Calculated properties

GGA-PBE run on K2LaIO6 (No. 225) finished: ρ_calc = 4.64 g cm⁻³, E_coh = 4.27 eV/atom
r²SCAN+rVV10 run on Ag2HgSiTe4 (No. 31) finished: volume = 31 Å³ per atom
HSEsol run on TlBaI3 (R3c) finished: net magnetic moment μ = 0.0 μB/atom
r²SCAN+U run on KAgNi2F6 (No. 26) finished: theoretical electronic band gap = 3.5 eV
r²SCAN run on CaLu2ZrN4 (Fmm2) finished: theoretical electronic band gap = 1.0 eV
r²SCAN run on copper monochloride (No. 88) finished: net magnetic moment μ = 0.0 μB/atom
r²SCAN run on K2Ce(PO4)2 (I41/amd) finished: ρ_calc = 3.25 g cm⁻³, decomposition energy ΔEd (compound minus competing phases) = 26 meV per atom, E_coh = 5.49 eV/atom
GGA-PBE run on Mg3Ag4Sn5 (P-43m) finished: modulus of rigidity = 19 GPa, modulus of elasticity in tension = 51 GPa
r²SCAN+U run on Li2Fe2(PO4)(P2O7) (Amm2) finished: net magnetic moment μ = 0.0 μB/atom
r²SCAN+rVV10 run on rhenium(IV) fluoride (No. 136) finished: site magnetic moment (max.) = 1.29 μB, saturation magnetisation μ_0M_s = 0.00 T, energy advantage of parallel spin alignment over the best alternative arrangement = -72 meV per magnetic atom
GGA-PBE run on YAu6Cd (P4/mmm) finished: volume = 19 Å³ per atom
r²SCAN run on VCrH4 (P4/mmm) finished: E_form = -0.2 eV/atom
r²SCAN run on VW2CAs (No. 63) finished: net magnetic moment μ = 0.0 μB/atom
r²SCAN run on TlI (I4/m) finished: E_form = -0.7 eV/atom; vs experiment: TlI (Cmcm): formation enthalpy = -123.8 kJ/mol (298 K)
r²SCAN+rVV10 run on RbAg5Te3 (No. 123) finished: volume = 26 Å³ per atom
HSE run on Si4As2S11 (Amm2) finished: theoretical electronic band gap = 3.1 eV
HSE run on monocalcium ferrite (No. 36) finished: net magnetic moment μ = 0.0 μB/atom
PBE0 run on Mn2FeAsO6 (No. 146) finished: theoretical direct band gap = 3.35 eV, ρ_calc = 5.31 g cm⁻³
r²SCAN linear response, Monte Carlo run on Ruddlesden-Popper Sr2FeO4, transition: Curie finished: TC from linear-response Jij = 452 K
r²SCAN run on Cu3ZnO4 (No. 7) finished: site magnetic moment (max.) = 0.64 μB, saturation magnetisation μ_0M_s = 0.14 T, energy advantage of parallel spin alignment over the best alternative arrangement = -64.4 meV per magnetic atom
r²SCAN run on YbMgGa (No. 189) finished: E_form = -0.5 eV/atom
r²SCAN run on SrHgHf2O6 (No. 155) finished: E_form = -3.0 eV/atom
r²SCAN run on Zr4Ni4Si7 (I4/mmm) finished: ρ_calc = 6.20 g cm⁻³, decomposition energy ΔEd (compound minus competing phases) = 33 meV per atom, E_coh = 5.73 eV/atom, electronic DOS g(EF) = 0.43 per eV per atom
r²SCAN run on ytterbium orthotantalate (No. 13) (remark: the magnetic order is undecided) finished: net magnetic moment μ = 0.2 μB/atom; vs experiment: saturation moment per atom = 0.249 μB (M' monoclinic, powder, isothermal magnetization up to 14 T)